{"formula": "InGa₄P₄As", "sg": "Cm", "xc": "r2SCAN", "computed smallest direct gap [eV]": 1.669}
{"formula": "MgHgZn2Te4", "sg": "P3m1", "case": "(11-20) surface, 4.4 Å film", "xc": "r2SCAN", "computed smallest direct gap [eV]": 2.700}
{"formula": "YMoN₃ (010) surface", "sg": "Ama2", "case": "14.4 Å thin film", "xc": "HSEsol", "computed smallest direct gap [eV]": 2.468}
{"formula": "InAl2P3", "sg": "Cc", "case": "(010) surface, 17.8 Å film", "xc": "WC", "computed smallest direct gap [eV]": 1.589}
{"formula": "GaAl₂As₂Sb (010) surface", "sg": "Imm2", "case": "18.5 Å thin film", "xc": "HSE06", "computed smallest direct gap [eV]": 1.752}
{"formula": "CdHg₂Zn₂Se₅ (100) surface", "sg": "I-4m2", "case": "8.3 Å thin film", "xc": "HSE06", "computed smallest direct gap [eV]": 1.739}
{"formula": "Nb₂Sn₃S₆Se₄", "sg": "Cm", "case": "nanosheet, 2 layers thick", "xc": "HSE06+D3(BJ)", "computed smallest direct gap [eV]": 0.684}
{"formula": "CdHgZnSe3", "sg": "Cm", "xc": "HSE06", "computed smallest direct gap [eV]": 1.043}
{"formula": "Pb₃SSeTe", "sg": "C2/m", "xc": "HISS", "computed smallest direct gap [eV]": 0.886}
{"formula": "Cd₂Zn₃S₃Se₂ (100) surface", "sg": "Imm2", "case": "4.0 Å thin film", "xc": "HSEsol+SOC", "computed smallest direct gap [eV]": 3.175}
{"formula": "K₂Na₂ThO₄ (001) surface", "sg": "C2/m", "case": "7.1 Å thin film", "xc": "HSE06", "computed smallest direct gap [eV]": 2.571}
{"formula": "Pt2S3Se", "sg": "P21/m", "xc": "HSE06+D3", "computed smallest direct gap [eV]": 1.382}
{"formula": "GaAl₂AsSb₂ (010) surface", "sg": "Cm", "case": "8.5 Å thin film", "xc": "HSE06", "computed smallest direct gap [eV]": 1.570}
{"formula": "Ta₂Cr₂O₁₁", "sg": "R-3m", "case": "nanosheet, 1-layer slab", "xc": "TM", "computed smallest direct gap [eV]": 2.005}
{"formula": "CuInS₂ (11-20) surface", "sg": "R3m", "case": "5.8 Å thin film", "expt.": "bulk CuInS2 (I-42d): band gap 1.55 eV (bulk)", "xc": "N12-SX", "computed smallest direct gap [eV]": 1.136}
{"formula": "AgAuCl4", "sg": "C2/c", "case": "sheet, 1 layer", "xc": "HISS+SOC", "computed smallest direct gap [eV]": 3.095}
{"formula": "InGa₂P₂Sb (010) surface", "sg": "Cm", "case": "4.1 Å thin film", "xc": "sX-LDA", "computed smallest direct gap [eV]": 2.105}
{"formula": "TaNb₂O₆ (100) surface", "sg": "P4₂/mnm", "case": "9.8 Å thin film", "xc": "HSE06", "computed smallest direct gap [eV]": 1.420}
{"formula": "HfZrS3Se", "sg": "C2/m", "xc": "HSE06+D3", "computed smallest direct gap [eV]": 1.576}
{"formula": "CdI₂", "sg": "P-3m1", "case": "nanosheet, 4 layers thick", "expt.": "CdI2 (P63mc): smallest direct gap 3.8 eV (at an unstated temperature, by optical reflectivity, on a single crystal)", "xc": "HISS+SOC", "computed smallest direct gap [eV]": 3.534}
{"formula": "Cs₂NaScH₆ (110) surface", "sg": "Fm-3m", "case": "12.5 Å thin film", "xc": "HSE06", "computed smallest direct gap [eV]": 4.031}
{"formula": "Cd₂SnO₄ (010) surface", "sg": "C2/m", "case": "8.2 Å thin film", "xc": "HISS+SOC", "computed smallest direct gap [eV]": 3.016}
{"formula": "BaSiTe₃ (010) surface", "sg": "P-1", "case": "7.7 Å thin film", "xc": "vdW-DF2", "computed smallest direct gap [eV]": 1.287}
{"formula": "YScTe₃ (010) surface", "sg": "P2₁/m", "case": "4.2 Å thin film", "xc": "optPBE-vdW", "computed smallest direct gap [eV]": 1.364}